DFT results

GeS2 (space group I-42d), +2.4% biaxial strain in the (110) plane / HISS / cell volume per atom 25 Å^3/atom [experiment: unstrained GeS2 (I-42d): volume = 22.88 Å³/atom (diffraction)]
Sb3Se2 (space group R-3m), -1.2% biaxial strain in the (0001) plane / GAM / cell volume per atom 32 Å^3/atom
Ag₃AsSe₄ (space group No. 215) / MS2 / cell volume per atom 26 Å^3/atom
RbInSe (space group Cmcm) / PBEsol / cell volume per atom 33 Å^3/atom
MgHfZnGa (space group Pmmm) / r2SCAN / cell volume per atom 17 Å^3/atom
Sr₃BaSbBr₅ (space group No. 44), (010) biaxial strain, ε = -0.8% / r2SCAN / cell volume per atom 37 Å^3/atom
TiFe5 (space group F-43m), at 5 GPa / OFR2 / cell volume per atom 12 Å^3/atom
Al₂Ga₂BAs₅ (space group No. 160), (101̄0) biaxial strain, ε = +1.5% / GFN1-xTB (tight binding) / cell volume per atom 21 Å^3/atom
InRh₂Y₂ (space group No. 71) / PET-OMat-S (machine-learned potential) / cell volume per atom 22 Å^3/atom
GaInSe₂I₂ (space group No. 8), (010) biaxial strain, ε = +1.5% / HSE06+D3(BJ) / cell volume per atom 32 Å^3/atom
W₃Ti₅ (space group No. 123) / PET-OMAD-S (machine-learned potential) / cell volume per atom 16 Å^3/atom
CdNaKSiS₂Se₂ (space group No. 1) / PET-MAD-S 1.6 (machine-learned potential) / cell volume per atom 25 Å^3/atom
Ge₇C (space group No. 25) / LDA / cell volume per atom 19 Å^3/atom
NiSiP₂ (space group No. 115) / PET-OMat-S (machine-learned potential) / cell volume per atom 17 Å^3/atom
SnPbSSe (space group No. 160), under an applied pressure of 1.5 GPa / r²SCAN+SOC / cell volume per atom 26 Å^3/atom
LaRh2Zn3 (space group P6/mmm), +1% uniaxial strain along [1-100] / PET-MAD-S 1.6 (machine-learned potential) / cell volume per atom 17 Å^3/atom
Pb₆SSe₅ (space group No. 12), (100) biaxial strain, ε = -1% / r2SCAN / cell volume per atom 29 Å^3/atom
BeAg2PbO4 (space group I-4) / r2SCAN / cell volume per atom 13 Å^3/atom
Al₅Ag (space group No. 12) / MACE-MPA-0 (machine-learned potential) / cell volume per atom 17 Å^3/atom
CdAgKS₂ (space group No. 13) / r2SCAN / cell volume per atom 26 Å^3/atom
Au₂YGe₂ (space group No. 139) / PBEsol / cell volume per atom 19 Å^3/atom
RuCuAl (space group P-3m1) / PBEsol / cell volume per atom 13 Å^3/atom
Mg₃PbSeTe₃ (space group No. 25) / optB88-vdW / cell volume per atom 36 Å^3/atom
zinc monoxide (space group No. 186) / PET-MAD-S 1.6 (machine-learned potential) / cell volume per atom 12 Å^3/atom